Simulation summary

HSE06 hybrid DFT run on strontium orthostannate [P42/ncm], +1% uniaxial strain along [001] finished: calculated direct gap Eg,dir = 4.568 eV, median optical transition energy = 10.88 eV, strain energy = 0.665 meV atom⁻¹, axial stress under uniaxial loading (tensile positive) = 1.526 GPa [experimental value: unstrained Sr2SnO4 (Cmce): optical gap = 4.6 eV (roughly, at an unstated temperature, by optical absorption)]
RS-DDH run on RbBeSb (rubidium beryllium antimonide) [P63/mmc] finished: calculated direct gap Eg,dir = 1.459 eV
HSE06 hybrid DFT run on BaAl2Hf2O8 (barium aluminum hafnium oxide) [P-3], on the lattice of BaAl2Ti2O8 finished: calculated direct gap Eg,dir = 6.083 eV, hole effective mass (harmonic mean over directions) = 3.833 m_0
DD-r²SCANH run on ScZrNO2 [I212121], at 8 GPa finished: calculated direct gap Eg,dir = 4.172 eV
PBEsol+D3(BJ) run on NaAs3O4I2 [Amm2], at 2 GPa finished: calculated direct gap Eg,dir = 1.142 eV
BEEF-vdW run on MgCd2SnO4 [Imm2] finished: calculated direct gap Eg,dir = 1.307 eV
HSEsol run on GaB2As3 [P63mc], on the lattice of AlB2As3 finished: calculated direct gap Eg,dir = 0.918 eV
DD-r²SCANH run on AgC2N3 [Cmcm] finished: calculated direct gap Eg,dir = 5.507 eV
TASK run on B1 zinc oxide, +1.5% uniaxial strain along [001] finished: calculated direct gap Eg,dir = 3.796 eV [experimental value: unstrained ZnO (wurtzite, P63mc): band gap = 3.37 eV]
PBE0 run on Cd2Hg2Se3Te [P3m1] finished: calculated direct gap Eg,dir = 0.801 eV
HSE06 hybrid DFT run on potassium pentaselenide [C2/m], at 1 GPa finished: calculated direct gap Eg,dir = 1.938 eV, hole effective mass (harmonic mean over directions) = 0.449 m_0
DD-RSH-CAM run on cotunnite-type lead(II) bromide [Pnma] finished: calculated direct gap Eg,dir = 4.708 eV [experimental value: optical gap = 3.93 eV (8 K, two-photon excitation spectroscopy)]
rSCAN run on GaAl5P4Sb2 [Cm], on the lattice of GaAl5P4As2 finished: calculated direct gap Eg,dir = 0.918 eV
HSE06 hybrid DFT run on CuGa2AsS2 [I-4m2] finished: calculated direct gap Eg,dir = 1.199 eV
HSE06 hybrid DFT run on CaIn2As2 (calcium indium arsenide) [P63/mmc] finished: calculated direct gap Eg,dir = 0.499 eV
DD-RSH-CAM run on In4Se5S3 [Cm], Cm order with 52% unlike pairs finished: calculated direct gap Eg,dir = 1.171 eV
DSH+SOC run on C8H20Cu2I2N4S4 [P-1], +1.5% biaxial strain in the (010) plane finished: calculated direct gap Eg,dir = 4.951 eV
non-SCC DFTB+LJ (tight binding) run on r-boron nitride [R3m], at 1.5 GPa finished: calculated direct gap Eg,dir = 3.970 eV [experimental value: BN (hexagonal (layered), P63/mmc): smallest direct gap = 6.42 eV (film, 300 K, photocurrent excitation spectroscopy)]
GW (G0W0 from r²SCAN) run on B4P3As [P3m1] finished: calculated direct gap Eg,dir = 3.482 eV
r²SCAN0 run on KSnH (potassium tin hydride) [P21/m] finished: calculated direct gap Eg,dir = 1.624 eV
r²SCAN0 run on SbAs3Te6 [P21/m], +3.6% biaxial strain in the (001) plane, other dimensions held finished: calculated direct gap Eg,dir = 1.497 eV
HSE06 hybrid DFT run on B6As5Sb [Cm], -2% biaxial strain in the (001) plane finished: calculated direct gap Eg,dir = 1.874 eV, strain energy = 12.02 meV atom⁻¹, average in-plane normal stress (+ tensile, − compressive) = -6.903 GPa
DFT-LDA run on VS2H [R3m], on the lattice of NbS2H finished: calculated direct gap Eg,dir = 1.016 eV
r2SCAN meta-GGA run on Zn4SSe3 [Amm2], -1% uniaxial strain along [010] finished: calculated direct gap Eg,dir = 1.961 eV